| crystal | symmetry | system | experiment | theory | remark | result |
|---|---|---|---|---|---|---|
| ordered Rb0.25K0.5Na0.25Cl | P2/m | - | - | rev-vdW-DF2 | - | effective mass of electrons 0.43 mₑ |
| Al5CoY | P4/mmm | +3% [100] uniaxial strain, lateral dimensions fixed | - | r2SCAN | - | lowest q = 0 optical phonon frequency ν_opt (minus sign if imaginary) 150.2 cm-1 |
| Br5Na2STa | I4mm | - | - | PBEsol | without LO-TO splitting | top zone-centre optical mode 468 cm-1 |
| HfTa2W3 | P-3m1 | on the lattice of TiTa2W3 | - | LDA | - | DOS within ~0.2 eV of EF 0.944 states/eV per atom |
| Cu3S3TaTe | R3m | applied [0001]–[1-100] shear of +2.25% | - | TM | - | energy difference ΔE with respect to the unstrained lattice 1.063 meV atom⁻¹; shear stress 0.772 GPa |
| Mn2YBiO6 | R3 | - | - | HISS | - | volume per atom 11.9 A^3/atom |
| TiTaPdAl3 | Amm2 | - | - | HSEsol | - | DOS within ~0.2 eV of EF 0.288 states/eV per atom |
| CaCs2STe | Ima2 | - | - | HSE12 | - | effective mass of electrons 0.32 mₑ |
| AlO6Sr2V | Fm-3m | in the unit cell of Sr2AlTaO6 | - | PBEsol | - | calculated minimum vertical band gap 1.257 eV |
| Au2CsF3 | Immm | - | - | PBEsol | without LO-TO splitting | top zone-centre optical mode 497 cm-1 |
| BaMgSr | Imma | - | - | PET-MAD-S 1.6 (machine-learned potential) | - | E_f 0.01 eV atom⁻¹ |
| Cl3InLi2 | Immm | - | - | BEEF-vdW | doubtful: the result may have an error that comes from the set-up or the analysis; without LO-TO splitting | top zone-centre optical mode 437 cm-1 |
| Br4Cl2Cs2Te | I4/mmm | - | - | PBEsol | - | theoretical density 4.195 g/cc; mean NN distance 2.896 angstrom; length of lattice vector a 7.587 angstrom; cell parameter along the c axis 10.78 angstrom; mean Cs-site bond distance (CN = 12) 3.801 angstrom |
| ZnCdSe2 | P4/mmm | - | - | r2SCAN | - | DOS within ~0.2 eV of EF 0.265 states/eV per atom; average band velocity magnitude at EF 3.405 10⁵ m/s |
| ordered RbLiTe0.5Se0.5 | Imma | +2% [001] uniaxial strain, lateral dimensions fixed | - | DD-r2SCANH+SOC | - | calculated minimum vertical band gap 3.824 eV |
| Mo4RhRuW2 | Pmmm | - | - | HSE06 | - | DOS within ~0.2 eV of EF 0.811 states/eV per atom |
| α-tin | Fd-3m | (110) in-plane biaxial strain of -1% | Sn (alpha-Sn, diamond structure, Fd-3m): highest zone-centre phonon = 197 cm⁻¹ (film, Raman spectroscopy) | r2SCAN | without LO-TO splitting | top zone-centre optical mode 193 cm-1 |
| CaCuTeF | P4/nmm | +1.5% biaxial strain in the (001) plane, other dimensions held | - | r2SCAN | without LO-TO splitting | top zone-centre optical mode 272 cm-1 |
| Al2PSb | Pmc21 | -1.2% uniaxial strain along [001] | - | PBEsol | doubtful | static dielectric constant 12.4 |
| ZrSiO4 (zirconium silicate) | F-43m | - | ZrSiO4 (I41/amd): volume = 10.99 Å³/atom (diffraction) | LDA | - | volume per atom 22.8 A^3/atom |
| WC-type ZrS | P-6m2 | - | - | PBEsol | - | DOS within ~0.4 eV of EF 0.223 states/eV per atom |
| InGaAl2N4 | R-3m | -2% uniaxial strain along [0001] | - | r2SCAN | - | strain averaged over the two transverse directions 0.302 % |
| Hg2P4PbSn | I-4 | - | - | PBEsol | without LO-TO splitting | top zone-centre optical mode 323 cm-1 |
| Mg2SiO4 (magnesium orthosilicate) | Fd-3m | (110) in-plane biaxial strain of +1% | unstrained Mg2SiO4 (forsterite, Pnma): band gap = 8.4 eV (single crystal) | HSE06 | - | calculated minimum vertical band gap 6.800 eV |
| SnAu2InSb2 | P-4m2 | - | - | TPSS | doubtful: it includes the strain energy of another functional's geometry | E_f -0.03 eV atom⁻¹ |
| ordered Ga0.4Al0.6N | I4/mmm | applied [110]–[001] shear of +2.4% | - | r2SCAN | - | energy difference ΔE with respect to the unstrained lattice 4.516 meV atom⁻¹; shear stress 6.877 GPa |
| CrRh3 | P63/mmc | - | - | SevenNet-0 (machine-learned potential) | - | volume per atom 13.7 A^3/atom |
| Co2ILiO6 | R3 | - | - | r2SCAN+rVV10 | - | E_f -1.10 eV atom⁻¹ |
| ordered Si0.5Sn0.5 | Cm | P = 1.5 GPa | - | r2SCAN | - | volume per atom 26.3 A^3/atom |
| CMoNTi | P-3m1 | - | - | r2SCAN | - | length of lattice vector a 2.916 angstrom; cell parameter along the c axis 11.02 angstrom; theoretical density 6.951 g/cc; mean NN distance 2.163 angstrom |
| ordered ZrS1.5Te0.5 | P3m1 | - | - | LDA | doubtful: it includes the strain energy of another functional's geometry | E_f -1.47 eV atom⁻¹ |
| ordered Hg0.8Zn0.2Se0.4Te0.6 | R3m | - | - | LC-ωPBE+SOC | - | calculated minimum vertical band gap 3.748 eV |